When anatase-type zirconium oxide is calculated with DFT-r2SCAN, the net moment is 0.00 μB/atom.

When Ca4LuO(BO3)3 (LuCOB) (Cm) is calculated with DFT-HSE06, the calculated band gap is 6.25 eV.

When Hf2YbSmSi8C3N11 (P1) is calculated with DFT-r2SCAN (remark: 4f moments left out), the net moment is 0.00 μB/atom.

We ran DFT-HSE06 on ordered Sn0.5Ge0.5O2 (Cmmm) and found that its volume is 10.6 Å³/atom.

When monoclinic Cu2GeS3 (Cc) is calculated with DFT-r2SCAN, the shear modulus is 37 GPa and the Young's modulus is 96 GPa.

When Zr2PbO2 (I4/mmm) is calculated with isotropic Eliashberg theory in r²SCAN, the superconducting temperature by isotropic Eliashberg theory is 2.8 K.

We ran DFT-r2SCAN on Al4Cu (I4/m) and found that its energy of formation is -0.02 eV/atom.

We ran r²SCAN+rVV10 on the (110) V3NbO10 surface (I4/mmm) and found that its ionization energy is 7.11 eV.

When ordered KIn0.5Ga0.5Sn2 (P21) is calculated with r²SCAN+rVV10, the net moment is 0.00 μB/atom.

When PbCd (I41md) is calculated with DFT-r2SCAN, the net moment is 0.00 μB/atom.

We ran r²SCAN+rVV10 on PbLa2Se (P4/mmm) and found that its volume is 32.4 Å³/atom.

When magnesium metagermanate ilmenite is calculated with DFT-HSE06, the calculated band gap is 5.94 eV. In the lab, MgGeO3 (Pbca) shows an optical gap of 5.68 eV (polycrystal, 295 K, diffuse reflectance).

When FeNi2Zn (P4/mmm) is calculated with DFT-r2SCAN, the volume is 11.4 Å³/atom.

When In11YN12 (Pmc21) is calculated with r²SCAN+rVV10, the calculated band gap is 0.37 eV.

When the (011) Fr2Si4O9 surface (P-1) is calculated with DFT-r2SCAN, the surface energy is 0.33 J/m2.

When HfNb3C4 (P-3m1) is calculated with DFT-r2SCAN, the volume is 11.5 Å³/atom.

We ran r²SCAN+rVV10 with the gap of HSE06, with independent particles on ordered In0.8Ga0.2N (Cmc21) and found that its film's extinction coefficient k at 193 nm is 1.24 and its film's refractive index n at 193 nm is 2.28.

When Be7V3Si2 (R3m) is calculated with DFT-r2SCAN, the phonon-limited resistivity at 300 K is 33.5 μΩ cm.

We ran Boltzmann equation in PET-MAD, on a structure that the potential relaxed and DFT didn't on Ga2Se3 (gallium sesquiselenide) (C2/m) (temperature: 300) and found that its share of the lattice thermal conductivity that is tunnelling between modes at 300 K by the Boltzmann equation in a learned potential is 2.48 %, its share of the heat-carrying phonons' scattering that is by four-phonon collisions at 300 K by the Boltzmann equation in a learned potential is 9.9 %, its free path beyond which half of the heat is carried at 300 K by the Boltzmann equation in a learned potential is 38.8 nm, its lattice thermal conductivity along a at 300 K by the Boltzmann equation in a learned potential is 3.47 W/(m K), its lattice thermal conductivity along b at 300 K by the Boltzmann equation in a learned potential is 3.34 W/(m K) and its lattice thermal conductivity along c at 300 K by the Boltzmann equation in a learned potential is 0.53 W/(m K). Measurements on Ga2Se3 (defect zinc blende, F-43m) find a thermal conductivity of 0.51 W/(m K) (lattice part).

When NbKO2F (P4/mmm) is calculated with r²SCAN, from the Fermi surface, the mean plasma frequency is 3.64 eV.

We ran DFT-HSE06 on BeH2 (beryllium dihydride) (P41212) and found that its calculated band gap is 6.45 eV.

When the (0001) PtCdS3 surface (R-3) is calculated with DFT-r2SCAN, the surface energy is 0.10 J/m2.

We ran DFT-r2SCAN on NbTi3B3O13 (R3) and found that its electronic permittivity is 4.74, its lowest optical vibration at Γ is 143 cm⁻¹ and its highest vibration at Γ, with the longitudinal shift is 1186 cm⁻¹.

We ran r²SCANh on ordered Mg1.5Cd0.5Zn2Si3As6S (Pmm2) and found that its volume is 22.2 Å³/atom.

We ran DFT-PBEsol on ordered MgHf0.5Zr1.5N3 (C2) and found that its shear modulus is 156 GPa and its Young's modulus is 380 GPa.

When ZnAg2Ba6 (Fmmm) is calculated with DFT-r2SCAN, the product of λ and the phonons' mean square energy in r2SCAN, with any correction for spin-orbit coupling is 21 meV² and the logarithmic mean energy of the phonons that couple in r2SCAN, with any correction for spin-orbit coupling is 6.3 meV.

We ran r²SCAN+rVV10 on CuLaTeSe (P21/c) and found that its bulk modulus is 62 GPa.

We ran DFT-r2SCAN on Pt5HgZn4 (Cmcm) and found that its net moment is 0.00 μB/atom.

We ran r²SCAN, intrinsic part, bands filled at 300 K on Sc3Te4 (R3m) and found that its spin Hall conductivity in r2SCAN with the spin along its own flow is 65 ħ/e S/cm and its spin Hall conductivity in r2SCAN is -4 ħ/e S/cm.

When CdCu2SiSe3S (Cm) is calculated with DFT-r2SCAN, the density is 5.18 g/cm³, the energy above competing phases is 7 meV/atom and the cohesive energy is 3.52 eV/atom.

We ran DFT-r2SCAN on the (01-15) OsRe2W3Ti2 surface (R-3m) and found that its work function is 4.37 eV.

We ran r²SCAN, from the optical spectrum on Au14Cu30Na6Rb7 (P4/mmm) (wavelength: 633, thickness: 10) and found that its plasma energy of the free electrons is 3.91 eV.